With GGA-PBEsol, we obtain for Si3GeSn2 (I-4m2) (remark: without LO-TO splitting) a highest zone-center phonon of 369 cm⁻¹.
Calculations on a (11-20) film of InGaNAs (about 7 Å thick (on the ordered crystal's own axes), with Sb for the outermost As) with GGA-PBE yield an electron affinity of 4.25 eV.
Measurements on SiC (F-43m) find a bulk modulus of 225 GPa (cubic). Calculations on β-SiC with MACE-MPA-0+D3(BJ) (machine-learned potential) yield a bulk modulus of 222 GPa.
With r²SCAN, we obtain for a (110) slab of cubic Li3Ag (No. 225) (11.3 Å thick film) a work function of 3.26 eV.
Measurements on Ca3SnO (Pm-3m) find a volume of 22.59 Å³/atom (diffraction). With TPSS, we obtain for antiperovskite Ca3SnO a volume of 22.6 Å³ per atom.
With rev-vdW-DF2, we obtain for an atomically thin sheet of monoclinic Zr2WTiSe8 (No. 10) (2L) a mean distance to the nearest neighbour of 2.587 Å, a height between the outermost atoms of 9.455 Å and a mean spacing of the layers of 6.126 Å.
With r²SCAN, we obtain for a (110) slab of orthorhombic HfSnS4 (No. 74) (7.8 Å thick film) a mean distance to the nearest neighbour of 2.437 Å, a distance between the film's outermost nuclei of 5.879 Å and a shortest distance between two atoms of 2.395 Å.
Calculations on the (11-20) surface of Tl3Br2I (P-6m2) (4.5 Å film) with HSE03 yield an ionization energy of 5.57 eV.
Calculations on a Fe-for-Zn substitution (site 2 of 4) in trigonal MgZn2O3 (No. 156) (1/12 substitution) with GGA-PBEsol yield a lattice constant a of 3.255 Å, a lattice constant c of 15.51 Å, a mean distance from the doped site to its 4 nearest neighbours of 1.951 Å and a change in volume per atom of 0.385 %.
With DFT-LDA, we obtain for orthorhombic MgZn4S5 (No. 44) a computed smallest direct gap of 2.345 eV.
Calculations on a neutral O interstitial in Al2O3 (R-3) (40-atom cell, O-rich) with r2SCAN+rVV10 (remark: doubtful: it includes the strain energy of another functional's geometry) yield a formation energy of 3.08 eV.
With GGA-PBEsol, we obtain for a (100) slab of tetragonal KNa2AsO4 (No. 121) (5.7 Å thick film) an electron affinity of 2.50 eV.